Compound & Space group & System & Method & Remark & Result & measured \\
\hline
Sn4SSe3 & Pm & - & rev-vdW-DF2 & - & electron band mass 0.17 m_e & - \\
diamond (C) & - & -1.5% uniaxial strain parallel to [110] & r²SCAN+D3(BJ) & - & static dielectric constant κ 5.8 & unstrained C (diamond, Fd-3m): static permittivity = 5.5 (298 K) \\
InAlPSb & P3m1 & - & DFT-LDA & - & electronic DOS in a window of about ±0.2 eV centered on the Fermi energy 0.095 states/eV per atom & - \\
silver aluminum gallium telluride Ag₂AlGaTe₄ & I4̄ & - & PET-OMAD-S+D3(BJ) (machine-learned potential) & - & incompressibility 53 GPa & - \\
monoclinic BaBiO₃ & C2/m & - & DFT-LDA & - & electronic DOS in a window of about ±0.2 eV centered on the Fermi energy 0.070 states/eV per atom & - \\
In₃GaAs₂Sb₂ & P4̄m2 & biaxially strained by +1.5% in the (001) plane & DFT (PBE) & - & calculated bandgap 0.00 eV & - \\
strontium manganese bismuth oxide Sr₂MnBiO₆ & Fm3̄m & - & PBE+U & - & cell length a 8.207 Å & - \\
CoZnO2 & P3m1 & P3m1 order with 17% unlike pairs & DFT (PBE) & doubtful: it includes the strain energy of another functional's geometry & E_rel (reference: P3m1 ordering, 33% unlike pairs) -7.330 meV per atom & - \\
H2CdO2 & Cm & +2% uniaxial strain along [100] & HSE06@PBE & - & calculated bandgap 3.22 eV & H2CdO2 (P-3m1): band gap = 4.45 eV (nanostructure, 40 nm, optical absorption) \\
A-Gd₂O₃ & - & - & WC & - & maximum atom-resolved spin moment 7.003 μ_B & - \\
ordered Ga₀.₅In₀.₅N & R3̄m & biaxially strained by -1.2% in the (0001) plane & PET-MAD-S 1.6 (machine-learned potential) & - & mean atomic volume 10.8 Å³/atom & - \\
Ni2CoSn & Fm-3m & - & PET-OMat-S (machine-learned potential) & without LO-TO splitting & ω_max(Γ) 215 1/cm & - \\